Computed values

Compound & Space group & System & Method & Remark & Atomic volume [A^3/atom] & observed \\
\hline
SrMgF4 & Pmn21 & - & LDA & - & 12 & SrMgF4 (P21): volume = 13.31 Å³/atom (298 K, diffraction) \\
NaNbSe3 & R3c & - & GGA-PBEsol & - & 24 & - \\
NiAs-type PtSn & P6$_3$/mmc & [11$\bar{2}$0] axis strained uniaxially by -2% & PET-OMat-S (machine-learned potential) & - & 21 & unstrained PtSn (P63/mmc): volume = 19.91 Å³/atom (diffraction) \\
B2 FeAl & - & [001] axis strained uniaxially by -2% & EAM (force field) & - & 13 & unstrained FeAl (Pm-3m): volume = 12.32 Å³/atom (diffraction) \\
ordered Sn$_{0.1}$Si$_{0.4}$Ge$_{0.5}$ & I$\bar{4}$ & [001] axis strained uniaxially by -0.5% & GFN1-xTB (tight binding) & - & 24 & - \\
ordered Ge$_{0.25}$Sn$_{0.375}$Si$_{0.375}$ & R3m & pressurized to 2 GPa & GFN1-xTB (tight binding) & - & 26 & - \\
WGeSi & I4mm & (001) plane strained biaxially by -2% & GGA-PBE & - & 14 & - \\
ScVGaAs & Pmn21 & at 8 GPa & GGA-PBEsol & - & 15 & - \\
ordered Ge$_{0.5}$Si$_{0.5}$O$_2$ & Cmmm & - & SevenNet-0 (machine-learned potential) & - & 9 & - \\
Ga$_2$NP & R3m & - & GGA-PBEsol & - & 16 & - \\
B2 RhAl & Pm-3m & at 7.5 GPa & GGA-PBEsol & - & 13 & - \\
CrB3P & P21/c & - & GGA-PBE & - & 9 & - \\
Ag2Ga2SSe3 & P3m1 & - & r²SCAN+D4 & - & 24 & - \\
rock-salt SrO & Fm-3m & - & WC & - & 17 & volume = 17.18 Å³/atom (diffraction) \\
hexagonal HfB$_2$ & - & - & r²SCAN & - & 10 & volume = 9.90 Å³/atom (diffraction) \\
PtPdSi2 & P21/m & - & SevenNet-l3i5 (machine-learned potential) & - & 15 & - \\
LiCaP & P-62m & - & PET-OMAD-S+D3(BJ) (machine-learned potential) & - & 18 & - \\
ordered Ga$_{0.5}$Al$_{0.5}$N & P3m1 & - & GGA-PBEsol & - & 11 & - \\
Ni$_5$Ge$_3$ & C2/c & [001] axis strained uniaxially by -1% & PET-OMAD-S (machine-learned potential) & - & 12 & - \\
Ti2RuAl3 & I-4m2 & +2.4% biaxial strain in the (001) plane & GGA-PBE & - & 16 & - \\
TiPtSi & F$\bar{4}$3m & (001) plane strained biaxially by -0.8% & PW91 & - & 17 & - \\
CdInTeSe & P4/mmm & [110] axis strained uniaxially by +3% & PBE+D4 & - & 27 & - \\
In$_2$AlAs$_3$ & P3m1 & - & PET-MAD-S 1.6 (machine-learned potential) & - & 27 & - \\
ScGa$_3$O$_6$ & Cm & (001) plane strained biaxially by +1% & r²SCAN & - & 11 & - \\
ordered WS$_{1.5}$Se$_{0.5}$ & P3m1 & - & PBE+D3(BJ) & - & 18 & - \\
W2MoO9 & Cmmm & - & GGA-PBEsol & - & 15 & - \\
hcp Ru & P63/mmc & - & r²SCAN & - & 14 & volume = 13.57 Å³/atom (diffraction) \\
BaSrTi2O6 & I4mm & - & MACE-MPA-0+D3(BJ) (machine-learned potential) & - & 13 & - \\
PdNi3Si4 & Pm & -2% uniaxial strain along [001] & GFN1-xTB (tight binding) & doubtful: it relaxed to a cell whose proportions differ from the given one's by over 8% & 14 & - \\
Au$_3$In$_2$Pb & C2 & - & GGA-PBE & - & 24 & - \\
Ti$_4$O$_5$ & I4/m & pressurized to 3 GPa & PW91 & - & 10 & - \\
ordered Hf$_{0.75}$Zr$_{0.25}$SiS & I4mm & - & GGA-PBE & - & 17 & - \\